First-principles data

Measurements on GeS (orthorhombic (GeS-type, Pnma)) find an ionisation energy of 5.7 eV (photoemission). According to LDA, a sheet of orthorhombic GeS [Pnma] (1 layer) (remark: doubtful: it relaxed to a cell whose proportions differ from the given one's by over 8%) has an ionization energy of 4.61 eV.

At the PET-OMat-S (machine-learned potential) level, CrZnTe₂ [R-3m, no. 166] (remark: not the ground state; without LO-TO splitting) shows a highest zone-center phonon frequency of 196 cm-1.

At the PBE level, the Hf₂RuNi (110) surface [P4/mmm, no. 123] (6.8 Å film) shows a density of states within about 0.2 eV of the Fermi level of 0.764 states/eV per atom.

According to rev-vdW-DF2, an atomically thin sheet of rhombohedral graphite (C) (5 layers) has a mean distance to the nearest neighbour of 1.423 Å, a height between the outermost atoms of 13.27 Å and a mean spacing of the layers of 3.318 Å.

According to PBE, the rocksalt InTe (001) surface (15.4 Å film) has a density of states within about 0.2 eV of the Fermi level of 0.442 states/eV per atom.

According to PBEsol, Hf substituting for Th in ThCr2Si2 [I4/mmm] (1 in 5) has a substitution energy of 0.80 eV.

According to r2SCAN, Hf2TiSe6 [R-3] (remark: doubtful: the gap is so narrow that the bands may be crossed or inverted) has a calculated smallest direct gap of 0.787 eV.

At the r2SCAN+rVV10 level, In₃NP₂ [P3m1, no. 156] shows a calculated band gap of 0.00 eV.

According to HSE06, In₂GaAl₃N₆ [Cm, no. 8] has a calculated band gap of 2.82 eV.

At the MACE-MPA-0 (machine-learned potential) level, Rb2AgInBr6 [Fm-3m] shows a volume of 34.7 Å³/atom.

According to HSE06@PBE, the ordered Mg₀.₅Zn₀.₅Se (11-20) surface [P3m1, no. 156] (8.2 Å film) has a calculated smallest direct gap of 3.384 eV.

According to PBE, the GeSi₂ (11-20) surface [P3m1, no. 156] (3.9 Å film, hydrogen-capped) has an electron affinity of 2.94 eV.

According to PBE0@PBE, an atomically thin sheet of 1T-HfSe₂ [P-3m1, no. 164] (3 layers) has an ionization energy of 6.23 eV.

According to PBE, Zr3ScInGa [P3m1] has a volume of 21.4 Å³/atom.

According to HSE06, an atomically thin sheet of Bi₃SbTe₆ [Pm, no. 6] (2 layers) has an ionization energy of 5.11 eV.

According to MS2, a neutral Al-on-Ti antisite (site 2 of 3) in Ti4Nb3Al9 [P4/mmm] (32-atom cell) has a density of states within about 0.4 eV of the Fermi level of 0.574 states/eV per atom.

At the PBEsol0 level, Al₄As₂PSb [Pm, no. 6] (remark: doubtful: it includes the strain energy of another functional's geometry) shows an energy of mixing from Al4As3Sb and Al4P3Sb in the Pmm2 structure of 3.988 meV/atom.

At the LDA level, KRb₂Bi [F-43m, no. 216] shows a volume of 39.2 Å³/atom.

In the lab, GeO2 (P3121) shows a volume of 13.54 Å³/atom (298 K, diffraction). At the PBEsol level, alpha-quartz GeO₂ shows a volume of 13.6 Å³/atom.

According to PET-OMat-S (machine-learned potential), the Pb(Sb) defect (site 1 of 3) in a sheet of BiSb₃Se₂Te₄ (1 in 6) has a substitution energy of -0.27 eV.

According to HSE06@PBE, the (0001) surface of beta-Ge3N4 [P63/m] (7.8 Å film) has a calculated smallest direct gap of 1.863 eV.

According to PBEsol, ZnInGaTe4 [I-4] has a hole mass (harmonic mean over directions) of 0.175 m_e, a shear modulus (Hill average) of 18.67 GPa, a Young's modulus (Hill average) of 47.04 GPa, an elastic constant C11 of 50.68 GPa, an elastic constant C12 of 29.43 GPa and an elastic constant C13 of 22.32 GPa.

According to PET-MAD-S 1.6 (machine-learned potential), the HfSn (11-20) surface [R-3m, no. 166] (11.2 Å film) has a surface energy of 1.34 J/m2.

At the PBE+D3 level, the rocksalt LiCl (110) surface (12.6 Å film) shows an electron affinity of 1.15 eV.

At the PBE+D3(BJ) level, an atomically thin sheet of SnMoS₄ [Cm, no. 8] (1 layer) shows a cleavage energy of 0.47 J/m2.

According to PBE, the neutral V(Lu) defect (next to 2 Ni) in Lu₄NiCd [F-43m, no. 216] (24-atom cell, from the pure elements) (remark: doubtful: it includes the strain energy of another functional's geometry) has a formation energy of 2.50 eV.

At the PBEsol level, the neutral V(Mg) defect (site 1 of 2) in MgS [P6₃mc, no. 186] (32-atom cell) shows a mean outward shift of the defect site's first shell of neighbours of 0.191 Å and a largest shift of a host atom of 0.335 Å.

According to AM05, the B(C) defect in α-LaC₂ (1 in 16) (remark: doubtful: it includes the strain energy of another functional's geometry) has a substitution energy of 0.74 eV.

At the PBEsol level, a neutral Y vacancy (site 2 of 2) in Y2ScAlO6 [R3] (40-atom cell, from the pure elements) shows a formation energy of 12.69 eV.

At the WC level, the GeSi₂N₄ (010) surface [P2₁/m, no. 11] (7.4 Å film) shows an electron affinity of 4.72 eV.

At the r2SCAN+rVV10 level, the (11-20) surface of Pb3Si5 [R3m] (10.7 Å film) shows a density of states within about 0.2 eV of the Fermi level of 0.275 states/eV per atom.

At the PBEsol level, the Na₂HCl (11-20) surface [R-3m, no. 166] (3.7 Å film) shows an electron affinity of 1.33 eV.